Simulation summary

formula	symmetry	functional	bulk modulus B_0 [GPa]	experimental value
Ge3TeSe2	C2/m	r2SCAN+rVV10	29	-
Y6CN2	C2/m, monoclinic	r2SCAN	79	-
NbS	P-6m2	PBEsol	199	-
half-Heusler MnPtSb	-	r2SCAN	118	-
B1 CeAs	-	r2SCAN	61	-
Mg2Cd3Se5	Cmc21	r2SCAN+rVV10	52	-
1T-TiSe2	P-3m1	r2SCAN+D4	33	-
CuZn3InS5	C2221, orthorhombic	r2SCAN	77	-
Li2Tl2GeTe4	C222, orthorhombic	r2SCAN+rVV10	15	-
Pd6Ag3Sb	P21/m, monoclinic	r2SCAN	138	-
ordered FeGa0.25Al0.75	P4/mmm, tetragonal	r2SCAN	142	-
NbNi2Al5	I4/mmm, tetragonal	r2SCAN+rVV10	151	-
NaFeO2	P63/mmc, hexagonal	r2SCAN+U	127	-
ordered Hg0.5Cd0.5Se0.5S0.5	R3m, rhombohedral	r2SCAN	55	-
hcp Y	P63/mmc	r2SCAN	41	bulk modulus 41.17 GPa (single crystal, ultrasonic pulse-echo elastic constants of Smith and Gjevre)
In2S	P-3m1, trigonal	r2SCAN+rVV10	36	-